First-principles data

## B2 KI, bromine-for-iodine substitution (Br_I), 1/16 substitution
HSE06@PBE results
calculated width of the largest electronic gap close to E_F: 4.351 eV
calculated highest occupied to lowest unoccupied eigenvalue gap: 4.351 eV
expt.: undoped KI (Fm-3m): band gap 6.3 eV (direct)

## SiTe2 (P-3m1), sheet, 5 layers
LDA results
vacuum work function: 5.03 eV

## VNiSi (vanadium nickel silicide) (F-43m, #216)
PET-OMat-S (machine-learned potential) results
remark: without LO-TO splitting
top zone-centre optical mode: 335 cm-1

## cubic KBH4 (F-43m), (110) surface, 9.4 Å film
r2SCAN results
E_vac − E_CBM: 0.74 eV

## ordered BiSbSe0.25S1.25Te1.5 (Pm, #6)
LDA results
conduction-band effective mass: 0.22 m₀

## ordered Hg0.4Zn0.6S, (11-20) thin film, ~8 Å thick, indexed on the ordered crystal's axes, outermost S replaced by Se
r²SCAN+rVV10 results
IP: 6.02 eV

## Ni-Al compound NiAl5 (P2/m, #10), (001) face, slab thickness = 6.5 Å
r²SCAN+rVV10 results
calculated bandgap: 0.00 eV

## KAuS (potassium gold sulfide) (Cmcm, #63)
HSE06@PBE results
calculated width of the largest electronic gap close to E_F: 2.950 eV
calculated highest occupied to lowest unoccupied eigenvalue gap: 2.950 eV

## TiMg (Pm-3m), (110) surface, 7.1 Å film
PW91 results
remark: doubtful: it includes the strain energy of another functional's geometry
surface energy σ: 1.39 J m⁻²

## ordered In0.75Ga0.25P (P-43m, #215)
HSE06@PBE results
calculated bandgap: 1.56 eV
expt.: In0.75Ga0.25P (P63mc): band gap 1.6 eV (nanostructure, 10 K, photoluminescence assigned to band-to-band emission)

## TiAl2 (I41/amd), Mo substituting for Ti, 1 in 8
TPSS results
electronic density of states near the Fermi level (within about 0.4 eV): 0.489 states/eV per atom

## As2Se3 (C2/m, #12), free-standing 2D crystal, 3-layer stack
PBE+D3(BJ) results
cleavage energy: 0.54 J m⁻²

## NbSe2 (P63/mmc)
PBE+D3(BJ) results
ΔH_f: -0.87 eV per atom

## W-Mo-Cu-Al compound WMoCuAl5 (P4/mmm, #123), neutral antisite molybdenum on the copper sublattice (Mo_Cu), cell size N_atoms = 32
r²SCAN+rVV10 results
electronic density of states near the Fermi level (within about 0.4 eV): 0.305 states/eV per atom

## Sr-Hg compound SrHg (Pm-3m, #221), (110) face, slab thickness = 14.2 Å
RPBE results
surface energy σ: 0.70 J m⁻²

## LaRu2Cd2B (lanthanum ruthenium cadmium boride) (P4/mmm, #123), silver-for-ruthenium substitution (Ag_Ru), 1/8 substitution
r2SCAN results
electronic density of states near the Fermi level (within about 0.4 eV): 0.521 states/eV per atom

## Mg-Ti-Cu compound MgTiCu2 (P4/mmm, #123), (110) face, slab thickness = 8.8 Å
PBE results
remark: doubtful
magnetic moment: 0.08 μ_B/atom

## GeSi3C3Sn (P3m1, #156), (11-20) face, slab thickness = 5.0 Å
LDA results
surface energy σ: 1.36 J m⁻²

## MgCdHgS3 (magnesium cadmium mercury sulfide) (P3m1, #156), neutral sulfur vacancy (V_S) (next to 1 Cd and 3 Mg), cell size N_atoms = 24
HSE06@PBE results
calculated width of the largest electronic gap close to E_F: 1.680 eV
calculated highest occupied to lowest unoccupied eigenvalue gap: 1.680 eV

## beta-AlGaO3 (C2/m, #12), (100) face, slab thickness = 11.8 Å
PBE results
surface energy σ: 0.64 J m⁻²

## Ba2PdO3 (barium palladium oxide) (Immm, #71)
PBE results
lattice parameter a: 3.874 Å
b lattice parameter: 4.134 Å
c lattice constant: 13.37 Å
expt.: a = 3.836, b = 4.08, c = 13.335 Å (powder X-ray diffraction, on the paper's own axes)

## ZnF2 (Pbcn), neutral F vacancy, 24-atom cell
PBEsol results
remark: doubtful: the moment doesn't fit the electron count, so bands are partly filled on this k-mesh
net spin magnetic moment per cell: 0.531 μB
maximum site-projected spin moment: 0.023 μB

## SnSi2 (tin silicide) (Imma, #74), (100) face, H-capped slab of thickness 4.0 Å
PET-MAD-S 1.6 (machine-learned potential) results
surface energy γ relative to the bulk crystal and gas-phase H2: 0.286 J m⁻²

## SnO (Pmn21), sheet, 1 layer
PBE+D3(BJ) results
E_vac − E_CBM: 2.82 eV
expt.: SnO (P4/nmm): electron affinity 3.8 eV (printed film about 4 nm thick, UPS)

## AlNbO4 (aluminum niobium oxide) (Pbcn, #60), (010) face, slab thickness = 16.9 Å
r2SCAN results
E_vac − E_CBM: 3.97 eV

## Hf-Pd-Al compound HfPdAl (F-43m, #216), silver-for-palladium substitution (Ag_Pd), 25% Ag substitution
PBEsol results
remark: doubtful
electronic density of states near the Fermi level (within about 0.4 eV): 0.944 states/eV per atom

## In9Al2GaTe3Se9 (P31m, #157)
PET-MAD-S 1.6+D3(BJ) (machine-learned potential) results
cell volume per atom: 29.4 A^3/atom

## 1H-CaAlSi, (11-20) face, slab thickness = 8.4 Å
r2SCAN results
remark: doubtful: it includes the strain energy of another functional's geometry
surface energy σ: 1.11 J m⁻²

## TiSn2SSe5 (P3m1, #156), neutral antisite sulfur on the selenium sublattice (S_Se) (site 4 of 5), cell size N_atoms = 36
PBE+D3(BJ) results
mean outward displacement of first-shell atoms from the defect site: -0.045 Å
maximum atomic displacement in the host lattice: 0.050 Å

## Co3Ge2 (cobalt germanide) (P-6m2, #187)
r²SCAN+rVV10 results
electronic density of states near the Fermi level (within about 0.2 eV): 0.871 states/eV per atom
near-E_F spin polarization: -55.00 %
maximum site-projected spin moment: 1.396 μB

## Ti-W-Al compound Ti3W2Al11 (P4mm, #99)
PBEsol results
electronic density of states near the Fermi level (within about 0.4 eV): 0.413 states/eV per atom

## Co2NiSi6 (cobalt nickel silicide) (I4/mmm, #139), neutral interstitial silicon (Si_i), cell size N_atoms = 45
PBE+rVV10L results
electronic density of states near the Fermi level (within about 0.4 eV): 0.219 states/eV per atom